Simulation summary

formula  space group  case  method  remark  result  observed
CdSbS2Br  #12  +1.5% axial strain in the [100] direction  DFT-r2SCAN  -  static dielectric constant 34.5  -
Pd-Al compound PdAl2  #225  -  EAM (force field)  -  mean atomic volume 18.5 Å³ per atom  -
hafnium platinum sulfide HfPtS4  #10  +1% axial strain in the [100] direction  PBE+D3(BJ)  without LO-TO splitting  highest phonon wavenumber at q = 0 (without LO–TO splitting) 346 cm^-1  -
cubic Sr2NiWO6  Fm-3m  -  DFT-PBEsol  -  mean atomic volume 12.0 Å³ per atom  Sr2NiWO6 (I4/m): volume = 12.22 Å³/atom (diffraction)